Computed values

* Hf₃Zr₂C₂N₃ (Cm, No. 8): DFT-r2SCAN density of states within about 0.4 eV of the Fermi level 0.221 states/eV per atom
* CdBiS₂Cl (Pnma, No. 62): DFT-PBEsol volume 23.2 Å³/atom [experiment: volume = 23.76 Å³/atom (293 K, diffraction)]
* Al2B2N3P (Cm): DFT-PBEsol volume 11.2 Å³/atom
* PbSnSeTe(112̄0) slab (R3m, No. 160), 4.4 Å film: SCAN (remark: doubtful: it includes the strain energy of another functional's geometry) surface energy 0.20 J/m2
* GaP (gallium phosphide), (110) slab, 7.8 Å film: DFT-PBE electron affinity 4.08 eV [experiment: electron affinity = 3.74 eV ((110) face, photoemission ionisation energy less the band gap)]
* YGaAlN₃ (Cm, No. 8), Ge(Ga) center, 1 in 6: DFT-PBE calculated widest gap near the Fermi level 2.100 eV, calculated gap between filled and empty levels 0.000 eV
* Zn₃S₂Se (P3m1, No. 156), Liᵢ (q = 0) center, 36-atom cell: DFT-PBEsol calculated widest gap near the Fermi level 1.317 eV, calculated gap between filled and empty levels 0.000 eV
* Zn₆S₅Se (P3m1, No. 156), As(S) center (site 3 of 5), 1 in 20: DFT-PBE substitution energy 2.37 eV
* monoclinic InGaO3 (C2/m): TPSS calculated smallest direct gap 1.857 eV [experiment: band gap = 3.3 eV (β-Ga2O3 type, approximate)]
* CsRbSnCl₆ (F4̄3m, No. 216): DFT-PBEsol formation energy -1.59 eV/atom
* AlYO3 (P3m1), (11-20) surface, 5.0 Å film: DFT-PBEsol ionization potential 6.10 eV
* Zr₂SnGeO₈ (P2/m, No. 10): DFT-PBEsol formation energy -2.59 eV/atom
* InGa₂N₃(100) slab (Cmc2₁, No. 36), 5.0 Å film: DFT-PBE mean distance to the nearest neighbour 1.922 Å, distance between the film's outermost nuclei 3.606 Å, shortest distance between two atoms 1.852 Å
* chalcopyrite copper aluminum ditelluride(110) slab, 4.2 Å film: DFT-HSE06 electron affinity 3.48 eV
* Li₂Si₂O₅ (lithium disilicate) (Ccc2, No. 37), Oᵢ (q = 0) center, 36-atom cell, from the pure elements: SevenNet-0 (machine-learned potential) formation energy 1.84 eV
* beta-NaFeO2-type magnesium silicon nitride, Siᵢ (q = 0) center, 32-atom cell, from the pure elements: AM05 (remark: doubtful: it includes the strain energy of another functional's geometry) formation energy 7.88 eV
* 1T-tin diselenide (P3̄m1, No. 164), atomically thin sheet, 2 layers: PET-MAD-S 1.6+D3(BJ) (machine-learned potential) cleavage energy 0.31 J/m2
* Hf4C3N (R-3m), (11-20) surface, 8.1 Å film: DFT-PBEsol calculated band gap 0.00 eV
* anti-Ruddlesden-Popper Ca₄P₂O(100) slab, 11.1 Å film: PBE+D4 (remark: doubtful: it includes the strain energy of another functional's geometry) surface energy 0.97 J/m2
* KRb₃NiHgO₄ (Amm2, No. 38): SevenNet-l3i5 (machine-learned potential) shear modulus (Hill average) 12.94 GPa, Young's modulus (Hill average) 33.28 GPa, highest zone-centre vibration of the computed cell 778.2 cm⁻¹, energy of mixing from KRb3Ni2O4 and KRb3Hg2O4 in the Amm2 structure -2.965 meV/atom
* TiTa₂Si₆(001) slab (C222, No. 21), 19.8 Å film: DFT-PBE mean distance to the nearest neighbour 2.577 Å, distance between the film's outermost nuclei 17.69 Å, shortest distance between two atoms 2.552 Å
* Sn₃GeS₅Se₃ (P1, No. 1): SevenNet-l3i5 (machine-learned potential) shear modulus (Hill average) 17.70 GPa, Young's modulus (Hill average) 45.10 GPa, highest zone-centre vibration of the computed cell 294.4 cm⁻¹, energy of mixing from Sn4S5Se3 and Ge4S5Se3 in the Cm structure 6.946 meV/atom
* Na₂SeO₄ (sodium selenate) (Fddd, No. 70), (010) slab, 5.2 Å film: DFT-PBE surface energy 0.24 J/m2
* NbGeSb (P4/nmm): DFT-PBE density of states within about 0.4 eV of the Fermi level 0.262 states/eV per atom